{"formula": "HgMgSeTe", "sg": "R3m, #160", "case": "neutral Mg vacancy, 28-atom cell, chemical potentials of the pure elements", "xc": "MACE-MPA-0+D3(BJ) (machine-learned potential)", "defect formation energy [eV]": 2.74}
{"formula": "rutile (titanium(IV) oxide)", "case": "(110)-oriented surface, 9.7 Å thick", "xc": "r²SCAN", "electron affinity [eV]": 5.95, "observed": "TiO2 (rutile, P42/mnm): electron affinity 4 eV"}
{"formula": "CuAu-I ordered InGaAs2", "sg": "P-4m2", "case": "neutral Li interstitial, 32-atom cell", "xc": "LDA", "calculated gap between filled and empty levels [eV]": 0.000}
{"formula": "hcp strontium", "case": "(101̄0)-oriented surface, 7.2 Å thick", "xc": "r²SCAN+D4", "remark": "doubtful: it includes the strain energy of another functional's geometry", "surface energy [J/m2]": 0.40}
{"formula": "Ga₂S₂Se", "sg": "Cc, #9", "case": "neutral Ga interstitial, 30-atom cell, chemical potentials of the pure elements", "xc": "rSCAN", "remark": "doubtful: it includes the strain energy of another functional's geometry", "defect formation energy [eV]": 2.42}
{"formula": "Cd₂SnO₄ (dicadmium stannate)", "case": "slab model of the (010) surface, ≈10 Å thick, Cd → Ge substitution at the outermost Cd sites", "xc": "AM05", "electron affinity [eV]": 4.46}
{"formula": "TiAl (titanium monoaluminide)", "sg": "C2/m, #12", "case": "(001)-oriented surface, 17.3 Å thick", "xc": "PBEsol", "surface energy [J/m2]": 2.49}
{"formula": "w-boron nitride", "sg": "P6₃mc, #186", "case": "(112̄0)-oriented surface, 6.4 Å thick", "xc": "HSE06", "calculated band gap [eV]": 5.03, "observed": "bulk BN (hexagonal, P63/mmc): band gap 6.4 eV (approximate)"}
{"formula": "ZrGeSi4N8", "sg": "Pm", "xc": "PBEsol", "hole mass (harmonic mean over directions) [m_e]": 1.295}
{"formula": "C₂SiTa", "sg": "R3m, #160", "case": "neutral Ta vacancy, 28-atom cell, chemical potentials of the pure elements", "xc": "SevenNet-0 (machine-learned potential)", "defect formation energy [eV]": 4.78}
{"formula": "GaAl5P3As3", "sg": "P3m1", "xc": "HSE06", "calculated widest gap near the Fermi level [eV]": 1.880, "calculated gap between filled and empty levels [eV]": 1.880}
{"formula": "ordered Ta₀.₅Nb₀.₅C", "sg": "R3̄m, #166", "case": "(112̄0)-oriented surface, 4.7 Å thick", "xc": "PET-OMAD-S (machine-learned potential)", "surface energy [J/m2]": 3.47}
{"formula": "WSTe", "sg": "R3m", "case": "sheet, 1 layer", "xc": "PBE+D3(BJ)", "remark": "doubtful", "ionization energy [eV]": 4.34}
{"formula": "NaPd₃", "sg": "I4/mmm, #139", "case": "(100)-oriented surface, 3.9 Å thick", "xc": "PBEsol", "surface energy [J/m2]": 0.80}
{"formula": "FTa₂", "sg": "Fmmm, #69", "case": "neutral F interstitial, supercell size: 36 atoms", "xc": "PBEsol", "largest shift of a host atom [Å]": 0.389}
{"formula": "Fe₃Sn", "sg": "P6₃/mmc, #194", "case": "(0001)-oriented surface, 6.4 Å thick", "xc": "WC", "calculated band gap [eV]": 0.00}
{"formula": "ordered Sn₀.₅Si₀.₅", "sg": "F4̄3m, #216", "xc": "PBEsol", "bulk modulus [GPa]": 62}
{"formula": "Co₃Fe", "sg": "Pm3̄m, #221", "case": "(111)-oriented surface, 8.0 Å thick", "xc": "r²SCAN", "mean distance to the nearest neighbour [Å]": 2.468, "distance between the film's outermost nuclei [Å]": 6.173, "shortest distance between two atoms [Å]": 2.462}
{"formula": "TiSb2", "sg": "I4/mcm", "case": "Mg substituting for Ti, 1 in 8", "xc": "WC", "density of states within about 0.4 eV of the Fermi level [states/eV per atom]": 0.491}
{"formula": "ferroelectric lithium metatantalate", "sg": "R3c, #161", "case": "(112̄0)-oriented surface, 7.7 Å thick", "xc": "PBE", "remark": "doubtful: it includes the strain energy of another functional's geometry", "surface energy [J/m2]": 1.33}
{"formula": "ordered GaSe₀.₅S₀.₅", "sg": "P3m1, #156", "xc": "optB88-vdW", "calculated smallest direct gap [eV]": 1.024}
{"formula": "MgGeN₂ (magnesium germanium nitride)", "sg": "P3m1, #156", "xc": "PET-OMat-S (machine-learned potential)", "volume [Å³/atom]": 12.3}
{"formula": "TaW5N6", "sg": "P3m1", "case": "O substituting for N (site 1 of 6), 16.7% O", "xc": "AM05", "density of states within about 0.4 eV of the Fermi level [states/eV per atom]": 0.677}
{"formula": "MoSe₂Te₂W", "sg": "Pmn2₁, #31", "case": "two-dimensional crystal, 1L", "xc": "PET-MAD-S 1.6+D3(BJ) (machine-learned potential)", "energy of formation [eV/atom]": -0.28}
{"formula": "K (elemental potassium)", "sg": "Im3̄m, #229", "xc": "PBE+rVV10L", "calculated band gap [eV]": 0.00, "observed": "band gap 0 eV (a metal, no gap)"}
{"formula": "scheelite-type hafnium germanate", "case": "neutral Ge vacancy, 24-atom cell, chemical potentials of the pure elements", "xc": "PET-OMat-S (machine-learned potential)", "defect formation energy [eV]": 10.44}
{"formula": "YScN2", "sg": "C2/m", "xc": "r²SCAN", "calculated widest gap near the Fermi level [eV]": 0.496, "calculated gap between filled and empty levels [eV]": 0.496}
{"formula": "O₆TeW", "sg": "R3̄, #148", "case": "(101̄0)-oriented surface, 4.4 Å thick", "xc": "PET-OMAD-S (machine-learned potential)", "surface energy [J/m2]": 0.55}
{"formula": "CNNb₂", "sg": "C2/m, #12", "case": "(100)-oriented surface, 20.0 Å thick", "xc": "r²SCAN+rVV10", "work function [eV]": 3.49}
{"formula": "GaP (gallium monophosphide)", "case": "neutral Ga vacancy, 32-atom host supercell, Ga-rich regime", "xc": "PBEsol", "defect formation energy [eV]": 4.40}
{"formula": "Rb2Pd3Se4", "sg": "Fddd", "xc": "PET-OMAD-S (machine-learned potential)", "volume [Å³/atom]": 26.4}
{"formula": "NaAgSc2Te2Se2", "sg": "P4/mmm", "case": "Zn substituting for Ag, 1 in 4", "xc": "LDA", "density of states within about 0.4 eV of the Fermi level [states/eV per atom]": 0.283}